[HSE06@PBE] CdAs2 [I4122]: calculated band gap = 0.90 eV; vs experimental value: band gap = 1.0 eV (approximate value, crystalline)
[GGA-PBEsol] trigonal Mg2GeO4 [P-3m1]: elastic constant C13 = 60.52 GPa, elastic constant C33 = 321.6 GPa, elastic constant C44 = 62.83 GPa
[GFN1-xTB (tight binding)] trigonal GeSi2 [P-3m1]: electron effective mass = 0.31 electron masses
[r²SCAN+D3(BJ)] tetragonal HgBr [I4/mmm], +0.8% strain applied along the [100] axis: volume = 30.4 Å³ per atom; vs experimental value: unstrained HgBr (I4/mmm): volume = 30.00 Å³/atom (diffraction)